ordered Sn₀.₅Si₀.₅C [I4̄2d, tetragonal] by DFT (PBE) -> bulk elastic modulus 165 GPa
Li₄SrSe₂I₂ [P4/mmm, tetragonal] by MACE-MPA-0 (machine-learned potential) -> bulk elastic modulus 24 GPa
rock-salt caesium bromide [Fm3̄m, cubic] by r2SCAN meta-GGA -> bulk elastic modulus 12 GPa; vs lab value: CsBr (Pm-3m): bulk modulus 15.8 GPa (295 K, average of room-temperature measurements in Landolt-Börnstein)
S (elemental sulfur) [Pm3̄m, cubic] by r2SCAN meta-GGA -> bulk elastic modulus 93 GPa; vs lab value: S (orthorhombic, Fddd): bulk modulus 7.7 GPa
ordered Mg₀.₅Zn₀.₅SnO₃ [R3, rhombohedral] by PET-OMAD-S (machine-learned potential) -> bulk elastic modulus 152 GPa
alpha-trimagnesium diantimonide by r2SCAN+D3(BJ) -> bulk elastic modulus 49 GPa; vs lab value: bulk modulus 38 GPa (trigonal CaAl2Si2-type, 300 K, equation of state fit to powder XRD)
CoCu₂Ni [Cmmm, orthorhombic] by EAM (force field) -> bulk elastic modulus 146 GPa
Cu (copper) [Fm3̄m, cubic] by DFT (PBE) -> bulk elastic modulus 140 GPa; vs lab value: bulk modulus 137 GPa
CGeSi4 [Imm2] by PET-MAD-S 1.6 (machine-learned potential) -> bulk elastic modulus 111 GPa
rock-salt hafnium(III) nitride [Fm3̄m, cubic], using the ScN cell parameters by PET-MAD-S 1.6 (machine-learned potential) -> bulk elastic modulus 272 GPa; vs lab value: unstrained HfN (Fm-3m): bulk modulus 260 GPa
6H-carborundum [P6₃mc, hexagonal], initial space group P63mc by DFT (PBE) -> bulk elastic modulus 214 GPa; vs lab value: bulk modulus 215 GPa (6H, single crystal)
ZrVMo2 [P2/m] by r2SCAN meta-GGA -> bulk elastic modulus 183 GPa
ordered Hf₀.₃₇₅Zr₀.₁₂₅Ti₀.₅Si [Pm, monoclinic] by PET-OMat-S (machine-learned potential) -> bulk elastic modulus 146 GPa
ordered GaP₀.₅As₀.₅ [R3m, rhombohedral], using the In₂PAs cell parameters by DFT-LDA -> bulk elastic modulus 22 GPa
ordered Al₀.₁₂₅Ga₀.₈₇₅P₀.₁₂₅As₀.₈₇₅ [Cm, monoclinic] by MACE-MPA-0 (machine-learned potential) -> bulk elastic modulus 72 GPa
ordered HfGe₀.₅Si₀.₅O₄ [Pmmm, orthorhombic] by SevenNet-l3i5 (machine-learned potential) -> bulk elastic modulus 229 GPa
ordered Ge₂.₅Si₀.₅N₄ [F4̄3m, cubic] by DFT (PBE) -> bulk elastic modulus 228 GPa
FeSi (iron monosilicide) [P2₁3, cubic], using the RuSi cell parameters by MACE-MPA-0 (machine-learned potential) -> bulk elastic modulus 39 GPa; vs lab value: unstrained FeSi (B20, P213): bulk modulus 172 GPa (powder, X-ray diffraction in multianvil apparatus)
ScLuAl₂O₆ [P3̄m1, trigonal] by PET-OMat-S (machine-learned potential) -> bulk elastic modulus 188 GPa
Au [Fm-3m] by DFT (PBE) -> bulk elastic modulus 139 GPa; vs lab value: bulk modulus 169 GPa (298 K)
Co3NiFe4 [Im-3m] by MACE-MPA-0 (machine-learned potential) -> bulk elastic modulus 199 GPa
Rb₂PtSi₂ [P3̄m1, trigonal] by DFT (PBE) -> bulk elastic modulus 21 GPa
B2 nickel monoaluminide [Pm3̄m, cubic] by SevenNet-l3i5 (machine-learned potential) -> bulk elastic modulus 163 GPa; vs lab value: bulk modulus 158 GPa
InGa₂N₃ [P6₃mc, hexagonal] by DFT (PBE) -> bulk elastic modulus 148 GPa